Simulation summary

GGA-PBE run on BAlAs2 in Pmn21 finished: volume per atom = 18.3 Å^3/atom
vdW-DF-cx run on ordered Ga0.5Al0.5As in Cm finished: volume per atom = 23.6 Å^3/atom
MACE-MPA-0 (machine-learned potential) run on ordered SrZr0.5Ti0.5O3 in I4/m, ε_biax = -0.75% in the (001) plane finished: volume per atom = 13.2 Å^3/atom
GGA-PBEsol run on CdZn2SeTe2 in Cm finished: volume per atom = 27.8 Å^3/atom
GGA-PBEsol run on CsRbSnF6 in P-3m1, P-3m1 ordering, 100% unlike pairs finished: volume per atom = 18.0 Å^3/atom
DFT-LDA run on ordered Cd0.5Zn0.5S0.5Se0.5 in P3m1 finished: volume per atom = 23.0 Å^3/atom
GGA-PBEsol run on Ta2Nb2WC5 in R-3m, ε_biax = -2% in the (0001) plane finished: volume per atom = 10.6 Å^3/atom
MACE-MPA-0 (machine-learned potential) run on NiBi2 in P31m finished: volume per atom = 24.8 Å^3/atom
DFT-LDA run on Sn3S2Te in I4/mmm finished: volume per atom = 25.7 Å^3/atom
PET-OMat-S (machine-learned potential) run on In6PAs5 in P3m1 finished: volume per atom = 29.1 Å^3/atom
rev-vdW-DF2 run on Ge2As2Te5 in P-3m1, under an applied pressure of 3 GPa finished: volume per atom = 26.1 Å^3/atom
r²SCAN run on RbBe2BO3F2 in R32, under an applied pressure of 5 GPa finished: volume per atom = 10.9 Å^3/atom; vs experiment: RbBe2BO3F2 (R32) at ambient pressure: volume 12.53 Å³/atom (293 K, diffraction)
r²SCAN run on LaPb2TaO6 in C2/m, ε_biax = -1.2% in the (001) plane finished: volume per atom = 15.4 Å^3/atom
GGA-PBEsol run on GaSb in P4/mmm finished: volume per atom = 23.4 Å^3/atom
GGA-PBEsol run on hexagonal CuSe, under an applied pressure of 3 GPa finished: volume per atom = 18.8 Å^3/atom; vs experiment: CuSe (P63/mmc) at ambient pressure: volume 19.31 Å³/atom (diffraction)
r²SCAN run on SnS2 in I-42d finished: volume per atom = 29.0 Å^3/atom
PET-OMat-S (machine-learned potential) run on CsB2C6 in Amm2, -0.8% [010] uniaxial strain finished: volume per atom = 15.8 Å^3/atom
GGA-PBEsol run on CsSb in P63/mmc finished: volume per atom = 68.0 Å^3/atom; vs experiment: CsSb (P212121): volume 46.16 Å³/atom (diffraction)
GFN1-xTB (tight binding) run on ordered W0.25Mo0.75S1.75Se0.25 in P3m1, -3% [1-100] uniaxial strain (remark: doubtful: it relaxed to a cell whose proportions differ from the given one's by over 8%) finished: volume per atom = 17.4 Å^3/atom
GGA-PBEsol run on ordered InP0.6As0.4 in Cm, -2.4% [010] uniaxial strain finished: volume per atom = 26.2 Å^3/atom
MACE-MPA-0 (machine-learned potential) run on HGaO2 in P213 finished: volume per atom = 7.7 Å^3/atom; vs experiment: HGaO2 (Pnma): volume 8.19 Å³/atom (diffraction)
RPBE run on ZrTi3Si8 in Pmm2 finished: volume per atom = 15.3 Å^3/atom
r2SCAN+D3(BJ) run on WMo3S6Te2 in Imm2, +3% biaxial strain in the (010) plane finished: volume per atom = 21.0 Å^3/atom
DFT-LDA run on ordered Sr0.5Ca0.5TiO3 in I-42m, under an applied pressure of 6 GPa finished: volume per atom = 10.8 Å^3/atom